Simulation summary

| formula | symmetry | case | method | remark | result | observed |
|---|---|---|---|---|---|---|
| CrTl$_{2}$AgCl$_{6}$ | C2/m, no. 12 | neutral interstitial Cr (Cr$_\text{i}$), 30-atom cell, chemical potentials of the pure elements | r²SCAN+rVV10 | doubtful: it includes the strain energy of another functional's geometry | E$_{form}$ 0.67 eV | - |
| TaHf$_{2}$Mg$_{3}$N$_{6}$ | C2/m, no. 12 | - | SOGGA | - | density of states within about 0.4 eV of the Fermi energy 0.162 states/eV per atom | - |
| Ni$_{2}$ZnSe$_{4}$ | I4$_{1}$/amd, no. 141 | In dopant on a Zn site (InZn), 1/4 substitution | HSE06 | doubtful: it includes the strain energy of another functional's geometry | substitutional energy 0.42 eV | - |
| ZrMgN$_{2}$ | - | film, in (001) orientation,, ~11 Å thick ({11-20} of the parent hexagonal lattice), outermost Mg replaced by Cd | PBEsol | - | avg. NN distance r$_{NN}$ 2.082 Å; z$_{max}$ − z$_{min}$ of the atomic positions 9.521 Å; shortest interatomic distance between a substituted site and the remainder of the film 2.226 Å | - |
| ZnAu$_{9}$Mg$_{2}$ | P4/mmm, no. 123 | Hg dopant on an Au site (HgAu) (site 1 of 4), 1/18 substitution | HSE06 | - | substitutional energy 0.42 eV | - |
| ScClI$_{2}$ | C2/m, no. 12 | two-dimensional structure, 1L | HISS | - | E$_{vac}$ − E$_{CBM}$ 3.53 eV | - |
| Ta2NbRu | Fm-3m | neutral Ru vacancy, 32-atom cell | HSE06 | - | density of states within about 0.4 eV of the Fermi energy 0.696 states/eV per atom | - |
| MgZn5O6 | C2/m | (100) surface, 6.4 Å film | rigid-ion Morse (force field) | - | E$_{surf}$ 1.02 J/m2 | - |
| Al$_{2}$AgTi (110) | P4mm, no. 99 | 10.5 Å thick | r2SCAN | - | E$_{surf}$ 1.32 J/m2 | - |
| Sn$_{3}$NiSr | I4mm, no. 107 | - | r2SCAN | - | cell volume per atom 24.6 Å^3/atom | volume = 24.44 Å³/atom (diffraction) |
| Y$_{2}$GeAs | - | film, in (010) orientation,, thickness: approx. 11 Å, indexing: ordered cell | optB86b-vdW | - | work function 4.08 eV | - |
| CaWO$_{4}$ (calcium tungstate) | P2/c, no. 13 | (010) surface, 11.5 Å thick | PBEsol | - | computed lowest direct bandgap 3.705 eV | - |